Calculated properties

compound	space group	experiment	theory	computed band gap [eV]
Fe(CN)2	P42/mnm, tetragonal	-	r2SCAN+rVV10	0.83
cubic Ba2CaWO6	-	Ba2CaWO6 (I4/m): optical gap 3.6 eV (at room temperature, from the onset of optical absorption)	r2SCAN	3.27
Na4MgSi2Se6	C2, monoclinic	band gap 2.85 eV (monoclinic)	HSE06	3.75
Cs3ScCl6	Fm-3m, cubic	-	PBE	4.09
Sr(OH)2·H2O	Pmc21	-	HSE06	6.33
delafossite CuRhO2	-	band gap 1.9 eV (3-layer polytype, powder, absorption edge in diffuse reflectance)	PBE	0.65
CsBaBr3	Cmcm, orthorhombic	-	HSE06	5.66
AgYCdTe3	R3m	-	HSE06	1.67